Computed values

Q: What does LDA give for hexagonal CrWN2 (space group P-6m2) (-1.5% biaxial strain parallel to (0001), zero out-of-plane strain)?
A: The magnetic moment is 0.00 μB per atom.

Task: estimate the LDA result for orthorhombic AgAl (space group Pmmn).
Answer: density of states within about 0.2 eV of the Fermi energy 0.248 states/eV per atom and Fermi velocity averaged over the Fermi surface 9.137 10⁵ m/s

Task: estimate the PET-MAD-S 1.6 (machine-learned potential) result for SnGe6C (space group P3m1) (+3% uniaxial strain along [0001], other dimensions held).
Answer: ΔE vs. the undeformed cell 9.358 meV/atom and uniaxial normal stress (compression negative) 4.537 GPa

Task: estimate the PBEsol result for rhombohedral Na2Li2OSe (space group R-3m) (in the unit cell of Na2Li2OTe).
Answer: calculated minimum direct energy gap 1.131 eV

Q: What does vdW-DF-cx give for rhombohedral InAlO3 (space group R32) (in the unit cell of InGaO3)?
A: The hole effective mass (harmonic mean over directions) is 2.234 mₑ.

Q: What does PBE+D3(BJ) give for hexagonal WMoS4 (space group P-6m2) (in the unit cell of WVS4)?
A: The calculated E_gap is 0.69 eV.
In experiments on unstrained WMoS4 (alloy, P63/mmc), the band gap is 1.4 eV (photoluminescence at ambient conditions).

Task: estimate the MACE-MPA-0 (machine-learned potential) result for SnZnTe2 (space group P-6m2) (remark: doubtful: it includes the strain energy of another functional's geometry).
Answer: ΔEf -0.19 eV atom⁻¹

Task: estimate the PBE result for orthorhombic CdZn3S2Te2 (space group Cmm2) (uniaxial strain ∥ [001]: +1.5%).
Answer: average volume per atom 26.5 Å³ per atom

Task: estimate the EAM (force field) result for trigonal PtCuAl3 (space group P3m1) (+1% (0001) biaxial strain).
Answer: ΔE vs. the undeformed cell 1.394 meV/atom and avg. in-plane stress (+ = tension) 1.399 GPa

Q: What does PBEsol give for In5GaAl2N8 (space group Cm) (-2.4% biaxial strain in the (001) plane)?
A: The electron effective mass is 0.10 mₑ.

Q: What does GLLB-SC give for WZ aluminium arsenide (+3% biaxial strain parallel to (0001), zero out-of-plane strain)?
A: The calculated E_gap is 2.49 eV.
When unstrained AlAs (cubic, F-43m) is measured, the band gap is 2.16 eV (indirect).

Q: What does PBE+D3(BJ) give for trigonal In2Ga6Se5S3 (space group P3m1) (at a pressure of 1.5 GPa)?
A: The change in cell volume is -4.213 %.